First-principles data

| compound | space group | case | expt. | method | remark | result |
|---|---|---|---|---|---|---|
| rhombohedral Ni₇Ca₃Ge₂ | R3̄m, No. 166 | - | - | DFT-r2SCAN | - | density 6.221 g cm⁻³; mean nearest-neighbour (NN) spacing 2.521 angstrom; lattice parameter along the a axis 5.198 angstrom; c 23.14 angstrom; average distance between Ge and its 6 nearest neighbours 2.369 angstrom |
| tetragonal Ga₂AgRh₂ | P4/mbm, No. 127 | (100) face, 3.5 Å film | - | DFT-r2SCAN | - | surface energy γ 1.63 J m-2 |
| marcasite FeS₂ | Pnnm, No. 58 | - | a = 4.445, b = 5.425, c = 3.386 Å (diffraction, on the paper's own axes) | DFT-r2SCAN | - | lattice parameter along the a axis 4.428 angstrom; lattice parameter b 5.401 angstrom; c 3.380 angstrom |
| rhombohedral Pt₂Te₃ | R3̄m, No. 166 | - | - | DFT-r2SCAN | - | near-Fermi-level density of states (DOS, window half-width ≈ 0.4 eV) 0.292 states/eV per atom |
| chalcopyrite AlAgSe₂ | - | - | band gap 2.55 eV | DFT-r2SCAN | - | computed largest E_g near the Fermi energy 1.777 eV; computed HOMO-LUMO gap 1.777 eV |
| tetragonal AgAu₃Sc₂ | P4mm, No. 99 | - | - | DFT-r2SCAN | - | mean atomic volume 18.4 Å³ per atom |
| tetragonal CuNiZrSi₂ | I4̄m2, No. 119 | point defect Y_{Zr}, 1 in 5 | - | OFR2 | - | near-Fermi-level density of states (DOS, window half-width ≈ 0.4 eV) 0.327 states/eV per atom |
| orthorhombic Pd₄Sr₂GeAs₃ | C222, No. 21 | - | - | DFT-r2SCAN | - | near-Fermi-level density of states (DOS, window half-width ≈ 0.4 eV) 0.493 states/eV per atom |
| Hg2SSe | I-42d | - | - | Stillinger-Weber (force field) | - | mean atomic volume 26.6 Å³ per atom |
| tetragonal Au₄Pd₂Sr | I4/mmm, No. 139 | (100) face, 7.0 Å film | - | r²SCAN+SOC | doubtful | near-Fermi-level density of states (DOS, window half-width ≈ 0.2 eV) 0.328 states/eV per atom |
| Zr₃S₂Se₄ | - | point defect S_{Se}⁰ (site 2 of 2) in a sheet, 27-atom cell | - | rev-vdW-DF2 | - | E_vac − E_CBM 5.39 eV |
| tetragonal Zn₂CdMgO₄ | I4̄m2, No. 119 | (100) face, 4.4 Å film | - | DFT-HSE06 | - | E_vac − E_VBM 5.36 eV |
| tetragonal BiSn₃Rh₄Sr₂ | P4̄m2, No. 115 | point defect Vac_{Sr}⁰, 30-atom cell | - | HSEsol | - | near-Fermi-level density of states (DOS, window half-width ≈ 0.4 eV) 0.420 states/eV per atom |
| tetragonal NiIrSr₂O₆ | I4/m, No. 87 | - | - | r²SCAN+rVV10 | - | max. atomic spin moment m_s 1.774 μ_B |
| Hf5Ru4Zn | P4/mmm | (101) surface, 12.6 Å film | - | HSEsol | - | workfunction 3.74 eV |
| monoclinic Ga₂Cd₃GeO₈ | Cm, No. 8 | point defect Vac_{Cd}⁰ (site 2 of 3), 28-atom cell | - | DFT-HSE06 | - | computed largest E_g near the Fermi energy 1.478 eV; computed HOMO-LUMO gap 0.559 eV; net spin magnetisation per cell 2 μ_B; max. atomic spin moment m_s 0.720 μ_B |
| monoclinic Au₃InSbBi | P2₁/m, No. 11 | (010) face, 8.2 Å film | - | DFT-HSE06 | - | computed band gap 0.00 eV |
| trigonal CrTaN | P31m, No. 157 | (101̄0) face, 8.7 Å film | - | HISS | - | computed band gap 0.00 eV |
| Nb3Ge2 | P4/mbm | - | - | DFT-HSE06 | - | computed band gap 0.00 eV |
| tetragonal Cu₂Pt₅NiFe₄ | I4/mmm, No. 139 | - | - | DFT-PBEsol | - | total magnetic moment per atom 1.10 Bohr magnetons per atom |
| trigonal AlInPSb | P3m1, No. 156 | (112̄0) face, 8.5 Å film | - | DFT-r2SCAN | - | E_vac − E_CBM 3.78 eV |
| rhombohedral PbCaLi₂Cl₆ | R3, No. 146 | - | - | MS0 | - | computed largest E_g near the Fermi energy 4.520 eV; computed HOMO-LUMO gap 4.520 eV |
| monoclinic InCoTi₂ | C2/m, No. 12 | - | - | r²SCAN+rVV10 | - | near-Fermi-level density of states (DOS, window half-width ≈ 0.2 eV) 0.816 states/eV per atom |
| tetragonal Cu₂TiHfGe₄ | P4mm, No. 99 | point defect W_{Ti}, 1 in 4 | - | DFT-HSE06 | - | near-Fermi-level density of states (DOS, window half-width ≈ 0.4 eV) 0.233 states/eV per atom |
| tetragonal Al₅CoTa | P4/mmm, No. 123 | point defect Cu_{Co}, 1 in 4 | - | vdW-DF-cx | doubtful: it includes the strain energy of another functional's geometry | substitutional energy 1.37 eV |
| Mg3Zr2 | R-3m | (0001) surface, 12.9 Å film | - | v2-sregTM | - | computed band gap 0.00 eV |
| delafossite CuAlO2 | R-3m | Sb substituting for Cu, 1 in 13 | - | r²SCAN+D3(BJ) | - | net spin magnetisation per cell 2 μ_B; max. atomic spin moment m_s 0.191 μ_B |
| Pb4MgSe4S | I4 | - | - | WC | doubtful: it includes the strain energy of another functional's geometry | energy relative to the composition-weighted average of Pb₄MgS₅ and Pb₄MgSe₅ in their I4 forms -1.964 meV per atom |
| tetragonal OsThSi₃ | I4mm, No. 107 | (100) face, 12.6 Å film | - | DFT-PBEsol | - | computed band gap 0.00 eV |
| orthorhombic TiMg₂SiN₄ | Pmn2₁, No. 31 | point defect O_{N} (site 1 of 3), 1 in 16 | - | AM05 | - | net spin magnetisation per cell 0.901 μ_B; max. atomic spin moment m_s 0.627 μ_B |
| tetragonal IrV₈ | I4/mmm, No. 139 | - | - | HISS | - | computed band gap 0.00 eV |
| tetragonal PdCs₂I₂Cl₄ | I4/mmm, No. 139 | (100) face, 16.1 Å film | - | DFT-HSE06 | - | E_vac − E_VBM 7.09 eV |